MACE-MPA-0+D3(BJ) (machine-learned potential) predicts that Se8 Sn3 Ti1 [P-3m1] (under uniaxial strain of -2% in the [1-100] direction) has an E_strained − E_unstrained of 2.690 meV/atom and a longitudinal stress in uniaxial tension (+) or compression (−) of -1.744 GPa. GGA-PBEsol predicts that rock-salt sodium iodide ((001) in-plane biaxial strain of +2.4%) has a calculated E_g of 3.5 eV. Experimentally, unstrained NaI (Fm-3m) has a band gap of 5.8 eV. GGA-PBE gives Nb2WMo [Pmm2] a density of states N(E) averaged over approximately E_F ± 0.2 eV of 0.624 states/eV per atom. AM05 predicts that Ag2 Cu3 [R-3m] has a density of states N(E) averaged over approximately E_F ± 0.2 eV of 0.289 states/eV per atom. GGA-PBE gives hexagonal Gd2O3 [P-3m1] a mass density of 8.321 g/cm³, a mean NN distance of 2.326 Å, a lattice parameter a of 3.744 Å, a lattice parameter c of 5.960 Å and an avg. NN distance at the Gd site (7 neighbors) of 2.426 Å. When Gd2O3 (body-centred cubic, Ia-3) is measured, the density is 7.407 g/cm³ (288 K). PET-OMat-S (machine-learned potential) gives Al1 Ga1 N2 [P3m1] ((0001) in-plane biaxial strain of -1.2%) an average volume per atom of 11 Å3/atom. LDA gives wurtzite AlN [P63mc] (on the lattice of GaN) a calculated E_g of 3.5 eV. When unstrained AlN (adamantine, P63mc) is measured, the band gap is 6.2 eV (300 K). r2SCAN+rVV10 predicts that Ca3 Hg1 O4 [P4/mmm] has an average volume per atom of 14 Å3/atom. LDA predicts that CsPbBrCl2 perovskite [P4/mmm] ((100) in-plane biaxial strain of -1%) has an average volume per atom of 35 Å3/atom. r2SCAN+D3(BJ)-ATM gives Al1 Ga4 N6 Sc1 [Cm] (under uniaxial strain of -3.6% in the [001] direction) an average volume per atom of 11 Å3/atom. GGA-PBE gives In1 N7 Sc4 Y2 [R3m] ((11-20) in-plane biaxial strain of +1%) a hole eff. mass (directional harmonic avg.) of 0.418 m₀, an E_strained − E_unstrained of 3.003 meV/atom and an average in-plane stress (σ_xx + σ_yy)/2 (tensile > 0) of 3.825 GPa. HSE06 predicts that Ge1 O4 Ti1 [P6_3mc] has a calculated E_g of 6.2 eV. GGA-PBEsol predicts that Co3 Cu1 [P-3m1] ((11-20) in-plane biaxial strain of +1.5%, no out-of-plane cell relaxation) has a calculated E_g of 0.0 eV. PET-OMAD-S (machine-learned potential) predicts that Pd1 Pt1 Se4 [P2_1/c] (remark: doubtful: it includes the strain energy of another functional's geometry) has a ΔH_f of -0.3 eV atom⁻¹. r2SCAN+rVV10 gives S4 Sn1 Zr1 [P2/m] (remark: without LO-TO splitting) a highest-frequency Γ mode without LO–TO splitting of 336 cm⁻¹. non-SCC DFTB (tight binding) gives w-BN [P63mc] (+3% biaxial strain in the (0001) plane) a calculated E_g (direct) of 7.965 eV. In experiments on BN (hexagonal (layered), P63/mmc), the smallest direct gap is 6.42 eV (film, 300 K, photocurrent excitation spectroscopy). GGA-PBEsol predicts that Ge1 Pt1 Ru1 Si1 [P4mm] has a mass density of 11.47 g/cm³, a mean NN distance of 2.484 Å, a lattice parameter a of 3.326 Å, a lattice parameter c of 5.194 Å and an avg. NN distance at the Ru site (6 neighbors) of 2.528 Å. GFN1-xTB (tight binding) predicts that AlB5As6 [Amm2] has a lowest optical-branch frequency at the BZ center (negative for an imaginary mode) of -264.4 cm⁻¹. LDA gives tetragonal caesium superoxide ((001) in-plane biaxial strain of -1.2%) a density of states N(E) averaged over approximately E_F ± 0.2 eV of 2.020 states/eV per atom, a mean Fermi speed of 1.079 10⁵ m/s, an E_strained − E_unstrained of 1.635 meV/atom and an average in-plane stress (σ_xx + σ_yy)/2 (tensile > 0) of -1.069 GPa. rSCAN gives O4 V1 W1 [Pmn2_1] a net magnetic moment μ of 0.3 μ_B/atom. GGA-PBEsol predicts that Al2 In3 N6 Y1 [Cm] has a calculated E_g of 0.8 eV. LDA gives Ca1 O2 Sr1 [Pnma] a hole eff. mass (directional harmonic avg.) of 1.219 m₀ and an energy per atom referenced to the P-6m2 structure of -17.09 meV/atom. BLYP predicts that MnFe2Ni3 [C2/m] has a density of states N(E) averaged over approximately E_F ± 0.4 eV of 0.980 states/eV per atom, a spin polarization P close to the Fermi level of 3.10 % and a highest spin magnetic moment among all atomic sites of 2.753 μB. PBE+D3(BJ) gives α-anhydrous magnesium chloride an average volume per atom of 22 Å3/atom. In the lab, it shows a volume of 21.88 Å³/atom (diffraction).